When GeSe2 (space group P3121) is calculated with DFT-PBEsol, the atomic volume is 26.1 Å3/atom.
When Cd₅S₃SeTe (space group R3m, no. 160) is calculated with DFT (r2SCAN), the atomic volume is 27.9 Å3/atom.
When Ru (P63/mmc) is measured, the volume is 13.55 Å³/atom (diffraction). When face-centered cubic ruthenium is calculated with r2SCAN+rVV10, the atomic volume is 13.4 Å3/atom.
When AlGa₂F₉ (aluminum gallium fluoride) (space group P3̄m1, no. 164) is calculated with DFT-PBEsol, the atomic volume is 12.9 Å3/atom.
When ordered Al₀.₅In₁.₅O₃ (space group R3, no. 146) is calculated with DFT-PBE, the atomic volume is 12.0 Å3/atom.
We ran DFT (LDA) on the Ti-Ta-W compound TiTaW₂ (space group Cmm2, no. 35) and found that its atomic volume is 15.9 Å3/atom.
We ran DFT-PBEsol on MgHgSeTe (space group R3m, no. 160) and found that its atomic volume is 30.5 Å3/atom.
When ScAlO3 (Pnma) is measured, the volume is 9.30 Å³/atom (293 K, diffraction). We ran DFT-PBE on ScAlO₃ (scandium aluminate) (space group R3c, no. 161) and found that its atomic volume is 10.0 Å3/atom.
Measurements on Na3BiO4 (P2/c) find a volume of 13.08 Å³/atom (diffraction). We ran DFT (r2SCAN) on Na3BiO4 (space group I-42m) and found that its atomic volume is 16.8 Å3/atom.
When Ta₃Pb₃Se₄S₂ (space group P321, no. 150) is calculated with DFT (LDA), the atomic volume is 22.4 Å3/atom.
We ran DFT-PBE on Ga₄Te₃SSe₂ (space group P1, no. 1) and found that its atomic volume is 29.5 Å3/atom.
Experiment gives CsPbCl3 (Pm-3m) a volume of 35.22 Å³/atom (diffraction). We ran DFT-PBE on CsPbCl₃ (cesium lead chloride) (space group R3m, no. 160) and found that its atomic volume is 37.5 Å3/atom.
Measurements on Pd (Fm-3m) find a volume of 14.75 Å³/atom (diffraction). We ran optB88-vdW on dhcp palladium and found that its atomic volume is 15.5 Å3/atom.
We ran DFT-PBEsol on CdHgZn₂S₄ (cadmium mercury zinc sulfide) (space group Pm, no. 6) and found that its atomic volume is 22.0 Å3/atom.
In the lab, CoFe (Pm-3m) shows a volume of 11.66 Å³/atom (diffraction). When the Co-Fe compound CoFe (space group R3̄m, no. 166) is calculated with MEAM (force field), the atomic volume is 11.6 Å3/atom.
When InSb (F-43m) is measured, the volume is 34.12 Å³/atom (diffraction). When wurtzite indium antimonide is calculated with MACE-MPA-0 (machine-learned potential), the atomic volume is 36.1 Å3/atom.
We ran PBE+U on Sr₂TiSnO₆ (strontium titanium tin oxide) (space group Fm3̄m, no. 225) and found that its atomic volume is 13.2 Å3/atom.
When TlAg₃Se₂ (thallium silver selenide) (space group C2/m, no. 12) is calculated with MACE-MPA-0 (machine-learned potential), the atomic volume is 24.9 Å3/atom.
We ran DFT (LDA) on VTaO₄ (vanadium tantalum oxide) (space group Pmn2₁, no. 31) and found that its atomic volume is 10.5 Å3/atom.
When Al6Ga2Te3Se5 (space group Pm) is calculated with DFT (LDA), the atomic volume is 26.3 Å3/atom.
When AlAs (F-43m) is measured, the volume is 22.67 Å³/atom (diffraction). We ran GFN1-xTB (tight binding) on rock-salt aluminum arsenide (space group Fm3̄m, no. 225) and found that its atomic volume is 16.5 Å3/atom.
When VMo4 (space group Fmmm) is calculated with DFT-PBE, the atomic volume is 15.3 Å3/atom.
When GeSi₅P₂N₆ (space group Pm, no. 6) is calculated with DFT-PBE, the atomic volume is 13.5 Å3/atom.
In the lab, ZnO (P63mc) shows a volume of 11.90 Å³/atom (298 K, diffraction). When zinc-blende ZnO is calculated with SevenNet-l3i5 (machine-learned potential), the atomic volume is 12.4 Å3/atom.